compound & space group & case & method & remark & result & measured \\
\hline
Al2PAs & R3m & - & PBEsol & - & softest optical mode frequency at q = 0 (negative if unstable) 85.09 cm-1 & - \\
ordered Ti₂Ge₀.₅Si₀.₅ & No. 187 & - & PBE & - & formation energy from the elements -0.60 eV per atom & - \\
Mn₂NiCuSb₂ & No. 160 & - & r2SCAN & - & DOS within ~0.2 eV of E_F 0.189 states/eV per atom; DOS spin polarization near E_F 67.51 %; maximum atom-resolved spin moment 4.143 μ_B & - \\
RbCdF3 & Pm-3m & - & LDA & - & softest optical mode frequency at q = 0 (negative if unstable) 63.66 cm-1 & - \\
Hg2Cd3S4Se & R3m & - & Stillinger-Weber (force field) & - & V/N 25.5 Å^3/atom & - \\
Ga3BAs4 & P-43m & - & r2SCAN & - & hole effective mass (harmonic mean over directions) 0.170 m_e & - \\
NdLaCo₁₀ & No. 47 & (100) biaxial strain, ε = -0.5% & MACE-MPA-0 (machine-learned potential) & - & E_strain 0.368 meV per atom; average of the two in-plane principal stresses (tension taken as positive) -0.826 GPa & - \\
AlCl₃ & No. 12 & at 1 GPa & HSE06@PBE & - & theoretical smallest valence-to-conduction band gap at the same k-point 6.586 eV & - \\
Ti₃SiO₈ & No. 10 & -3.6% (001) biaxial strain, out-of-plane dimension fixed & PBE & - & hole effective mass (harmonic mean over directions) 4.097 m_e & - \\
Fe₃Co₂ & No. 139 & - & PET-OMat-S (machine-learned potential) & - & B_0 177 GPa & - \\
Pb2SSe & Pmmn & on the lattice of Sn2SSe & PBE & - & theoretical bandgap energy 0.16 eV & unstrained PbS0.5Se0.5 (alloy, Fm-3m): band gap = 0.33 eV (300 K) \\
TaSi & No. 194 & at 3 GPa & optB88-vdW & doubtful & average v_F 3.772 10⁵ m/s & - \\